Computed values

- GaAlNP in P3m1, -1% biaxial strain in the (0001) plane: r²SCAN V/N 14.8 Å3/atom
- HfTi₃N₄ in Cmmm, +1% biaxial strain in the (100) plane: PET-OMat-S (machine-learned potential) V/N 10.3 Å3/atom
- B₄N₃P in P4̄3m: PBEsol conduction-band effective mass 0.35 m₀
- Sn₄Ge₃Si₅ in Cm, -1% biaxial strain in the (010) plane: LDA theoretical VBM–CBM gap 0.00 eV
- MgW in Cmmm, -3% biaxial strain in the (010) plane: PET-OMat-S (machine-learned potential) V/N 16.4 Å3/atom; vs experimental value: unstrained MgW (P2/c): volume 32.58 Å³/atom (diffraction)
- CoFe in R3̄m: WC N(E) within ~0.2 eV of EF 1.371 states/eV per atom, average vF 2.699 10⁵ m/s, DOS spin polarization near EF -17.78 %, maximum local spin moment 2.309 μB; vs experimental value: CoFe (Pm-3m): ordered moment 2.8 μB (for Fe, ordered alloy, approximate, neutron diffraction and magnetization)
- LiO₄Br, two-dimensional crystal: LAK E_vac − E_CBM 4.49 eV
- A15 Mo₃Ga, +1.5% uniaxial strain along [001]: PBE V/N 15.4 Å3/atom; vs experimental value: unstrained Mo3Ga (Pm-3n): volume 15.06 Å³/atom (65 K, diffraction)
- Zr2Mo3C3Sn2 in P3m1, at 12 GPa: PBE V/N 16.7 Å3/atom
- ScAlO₃ in Cm: r²SCAN lowest q = 0 optical phonon frequency ν_opt (minus sign if imaginary) 26.20 cm-1, average electronic part of the relative permittivity 3.724, n∞ (orientational average) 1.930
- Cs₂FCl in R3̄m, +2.4% biaxial strain in the (0001) plane: r²SCAN V/N 34.8 Å3/atom
- CoZn3Fe8O16 in P-4m2: r²SCAN magnetization M 1.32 Bohr magnetons per atom
- CsGeI₂Br in P4/mmm: MACE-MPA-0 (machine-learned potential) bulk modulus B 20 GPa
- TaRuO₄ in P2₁/c: PBEsol formation enthalpy -1.88 eV per atom
- AgAu4Pd in P-6m2, at 12 GPa: PBEsol N(E) within ~0.2 eV of EF 0.325 states/eV per atom
- Hf3GeO8 in Cmmm: HSE06@PBE theoretical direct band gap 2.861 eV